Task: estimate the GGA-PBEsol result for LaAgOSe (P4/nmm) (uniaxial strain ∥ [001]: +2%, transverse dimensions constant) (remark: doubtful).
Answer: average high-frequency dielectric constant 7.851 and directionally averaged long-wavelength refractive index 2.802

Q: What does MACE-MPA-0 (machine-learned potential) give for RePt3 (I4/mmm)?
A: The ΔHf is -0.03 eV per atom.

Task: estimate the HSE result for HfTi2GeO8 (Cmmm).
Answer: theoretical minimum direct band gap 3.454 eV

Task: estimate the GGA-PBEsol result for ordered In0.25Al0.75P0.75As0.25 (Pmm2).
Answer: softest optical mode frequency at q = 0 (negative if unstable) 69.93 cm^-1, directionally averaged lattice thermal conductivity κL at 300 K 26.53 W/(m·K) and mean phonon thermal conductivity κph at 300 K, excluding phonon-isotope scattering 26.57 W/(m·K)

Q: What does PET-MAD-S 1.6 (machine-learned potential) give for Zr3CuAu2Ga3Sn3 (P-1) (biaxially strained by -2% in the (010) plane) (remark: without LO-TO splitting)?
A: The highest-frequency Γ mode without LO–TO splitting is 237 cm^-1.

Q: What does r²SCAN give for Ti3TaIn2 (P4/mmm) (remark: doubtful)?
A: The ρλ figure of merit for c-axis transport is 164.5 10⁻¹⁶ Ω m².

Task: estimate the GGA-PBEsol result for ordered K1.5Rb0.5GeAs2 (Cm) (uniaxially strained by -1% along [100]).
Answer: volume per atom 30.8 Å³/atom

Task: estimate the HSE result for ScNbO4 (C2/m).
Answer: theoretical bandgap energy 4.81 eV
Experiment gives ScNbO4 (monoclinic wolframite-type, P2/c) a band gap of 4.8 eV (powder, UV-vis diffuse reflectance).

Task: estimate the WC result for Sc2PtO2 (I4/mmm) (remark: doubtful).
Answer: near-Fermi-level density of states (DOS, window half-width ≈ 0.2 eV) 0.035 states/eV per atom

Task: estimate the GGA-PBEsol result for Li2ZnSnTe4 (I-42m) (remark: doubtful: two programs disagree under PBEsol).
Answer: c-axis lattice thermal conductivity at 300 K 2.236 W/(m·K)

Task: estimate the Stillinger-Weber (force field) result for ordered Hg0.75Zn0.25Se0.25S0.5Te0.25 (Cm).
Answer: volume per atom 26.5 Å³/atom

Task: estimate the r2SCAN+D3(BJ) result for Nb2Se (P4/nmm).
Answer: volume per atom 18.8 Å³/atom
When Nb2Se (C2/m) is measured, the volume is 18.51 Å³/atom (diffraction).

Task: estimate the rev-vdW-DF2 result for Nb2CSe2 (R-3m).
Answer: theoretical bandgap energy 0.00 eV

Task: estimate the GGA-PBEsol result for Zr2GaN (P63/mmc) (in the unit cell of Ti2GaN).
Answer: near-Fermi-level density of states (DOS, window half-width ≈ 0.2 eV) 0.258 states/eV per atom

Q: What does GGA-PBEsol give for LiCuAl2Se4 (I-4)?
A: The conduction-band effective mass is 0.17 m0.

Task: estimate the HSE result for TaInS2 (P-6m2) (+2.4% uniaxial strain along [0001]).
Answer: theoretical bandgap energy 0.00 eV

Task: estimate the PET-MAD-S 1.6 (machine-learned potential) result for CaSnO3 (C2/m).
Answer: volume per atom 13.7 Å³/atom
Experiment gives CaSnO3 (Pm-3m) a volume of 10.97 Å³/atom (diffraction).

Task: estimate the HSE result for Ti4Zn3 (P6/mmm).
Answer: theoretical bandgap energy 0.00 eV

Task: estimate the GGA-PBEsol result for Ba2CaNbS6 (C2/m).
Answer: θD from elastic constants 229.0 K

Task: estimate the DFT-LDA result for NaGaSe2 (I-42d).
Answer: volume per atom 25.3 Å³/atom

Q: What does optPBE-vdW give for La3GaC (Pm-3m)?
A: The volume per atom is 28.0 Å³/atom.

Task: estimate the r²SCAN result for V3HfCN3 (I4mm) (on the lattice of Ti3HfCN3).
Answer: theoretical bandgap energy 0.00 eV

Q: What does vdW-DF-cx give for BaAu2B2 (I4/mmm)?
A: The ΔHf is 0.23 eV per atom.

Task: estimate the r2SCAN-L result for Mg2AuZn3 (R-3m).
Answer: near-Fermi-level density of states (DOS, window half-width ≈ 0.2 eV) 0.260 states/eV per atom

Q: What does HISS give for SrMgZnGa2 (I-4m2) (at a pressure of 4 GPa)?
A: The softest optical mode frequency at q = 0 (negative if unstable) is 105.3 cm^-1.

Task: estimate the GGA-PBEsol result for HfRu2B2 (I4/mmm) (at a pressure of 4 GPa).
Answer: softest optical mode frequency at q = 0 (negative if unstable) 127.8 cm^-1

Task: estimate the MACE-MPA-0 (machine-learned potential) result for ordered Hg0.5Zn0.5BeSSe (Cmm2).
Answer: ΔHf -0.62 eV per atom

Task: estimate the HSEsol result for NbIrCo2 (P4/mmm) (biaxially strained by +0.8% in the (110) plane).
Answer: volume per atom 12.5 Å³/atom

Q: What does r²SCAN give for MgRh2NiC (P4/mmm)?
A: The near-Fermi-level density of states (DOS, window half-width ≈ 0.2 eV) is 0.218 states/eV per atom.

Task: estimate the r²SCAN result for PbWF6 (R-3) (remark: without LO-TO splitting).
Answer: highest-frequency Γ mode without LO–TO splitting 568 cm^-1

Q: What does HSE give for B1 ZnO (uniaxially strained by -1% along [111])?
A: The theoretical bandgap energy is 2.75 eV.
Experimentally, unstrained ZnO (adamantine, P63mc) has a band gap of 3.3 eV (300 K).

Q: What does SevenNet-l3i5 (machine-learned potential) give for MoCuAl2 (P4/mmm)?
A: The volume per atom is 14.3 Å³/atom.